Calculated properties

Q: What does r2SCAN give for orthorhombic diarsenic trioxide in Fdd2, orthorhombic (remark: without LO-TO splitting)?
A: The highest-frequency Γ mode without LO–TO splitting is 823 cm-1.
Experimentally, As2O3 (P21/c) has a highest zone-centre phonon of 814 cm⁻¹ (Raman).